Calculated properties

We ran WC on TiNbO4 (space group #65) and found that its volume is 11.1 Å³/atom.

We ran PBEsol on CoNiCuIn (space group F-43m) and found that its volume is 12.8 Å³/atom.

We ran r2SCAN on titanium orthosilicate (space group #65) and found that its volume is 9.1 Å³/atom.

We ran PBE on fluorite-type PtGa2 (space group #225) (+1.6% biaxial strain in the (001) plane) and found that its volume is 18.2 Å³/atom. Experimentally, unstrained PtGa2 (Fm-3m) has a volume of 17.21 Å³/atom (diffraction).

When Ta2O5 (space group C2/m) (started as C2/m) is calculated with LDA, the volume is 13.1 Å³/atom. In experiments on Ta2O5 (Pmmm), the volume is 12.73 Å³/atom (diffraction).

When La2Lu2N3F3 (space group #6) (+1% biaxial strain in the (001) plane) is calculated with PBEsol, the volume is 15.6 Å³/atom.

We ran PBE on stannite CZGeSe and found that its volume is 23.0 Å³/atom. When it is measured, the volume is 21.73 Å³/atom (diffraction).

We ran PET-OMat-S (machine-learned potential) on Zr2V3N5 (space group #166) and found that its volume is 10.1 Å³/atom.

We ran PBE on wurtzite AlN (space group P63mc) and found that its volume is 10.6 Å³/atom. Experimentally, it has a volume of 10.43 Å³/atom (diffraction).

We ran PBE on Cu2AgZn (space group #225) and found that its volume is 14.1 Å³/atom.

We ran PBEsol on MoAg (space group #65) and found that its volume is 15.7 Å³/atom.

We ran PBEsol on In3Cu5O4 (space group #8) (-1% biaxial strain in the (010) plane) and found that its volume is 15.5 Å³/atom.

When MgHf11Si8 (space group #83) is calculated with PBE, the volume is 18.2 Å³/atom.

We ran MACE-MPA-0+D3(BJ) (machine-learned potential) on YLuAl2O6 (space group #164) (-0.8% biaxial strain in the (10-10) plane) and found that its volume is 11.4 Å³/atom.

When CaZnO2 (space group #156) is calculated with r2SCAN (remark: doubtful: the cell isn't fully relaxed), the volume is 14.7 Å³/atom.

When A15 V3Ge (space group Pm-3n) (+2% uniaxial strain along [111]) is calculated with r2SCAN, the volume is 13.4 Å³/atom. When unstrained V3Ge (Pm-3n) is measured, the volume is 13.65 Å³/atom (diffraction).

When tetragonal Ruddlesden-Popper Sr3Hf2O7 (space group I4/mmm) (-1% uniaxial strain along [110]) is calculated with PBEsol, the volume is 14.4 Å³/atom.

We ran PBEsol on ordered PtSi0.25Ge0.75 (space group #6) and found that its volume is 15.9 Å³/atom.

When 4H-Ge (space group P63/mmc) is calculated with LDA, the volume is 22.2 Å³/atom. When Ge (Fd-3m) is measured, the volume is 22.64 Å³/atom (298 K, diffraction).

We ran vdW-DF on CdRuP2 (space group #160) and found that its volume is 22.4 Å³/atom.

When K4P3I3 (space group #8) is calculated with PBE, the volume is 48.5 Å³/atom.

We ran revTPSS on ordered Si0.5Ge0.5 (space group #194) and found that its volume is 17.6 Å³/atom.

We ran PET-MAD-S 1.6 (machine-learned potential) on Ti2Nb3Mo3 (space group #25) (+2.4% biaxial strain in the (010) plane) and found that its volume is 17.2 Å³/atom.

When scheelite-type hafnium germanate is calculated with PBE, the volume is 10.5 Å³/atom. In experiments on it, the volume is 10.34 Å³/atom (diffraction).

We ran PET-OMAD-S (machine-learned potential) on Nb5MoN6 (space group Amm2) and found that its volume is 10.3 Å³/atom.

We ran PBEsol on yttrium orthoscandate (space group #74) and found that its volume is 12.3 Å³/atom.

When nickel sulphide (space group #225) is calculated with CHGNet 0.3.0 (machine-learned potential), the volume is 13.1 Å³/atom. In experiments on NiS (R3m), the volume is 13.96 Å³/atom (diffraction).

When dicopper selenide (space group #224) (at 3 GPa) is calculated with r2SCAN, the volume is 22.1 Å³/atom. In the lab, Cu2Se (F-43m) at ambient pressure shows a volume of 16.60 Å³/atom (diffraction).

We ran r2SCAN on Hg3Li (space group #194) and found that its volume is 21.6 Å³/atom.

We ran PBEsol on B2 RuAl (space group Pm-3m) and found that its volume is 13.3 Å³/atom. In experiments on it, the volume is 13.39 Å³/atom (diffraction).

When elemental tin (space group #221) is calculated with LDA, the volume is 27.4 Å³/atom. When Sn (I41/amd) is measured, the volume is 27.05 Å³/atom (diffraction).

When La5AgPb3 (space group #193) is calculated with PBE, the volume is 32.7 Å³/atom.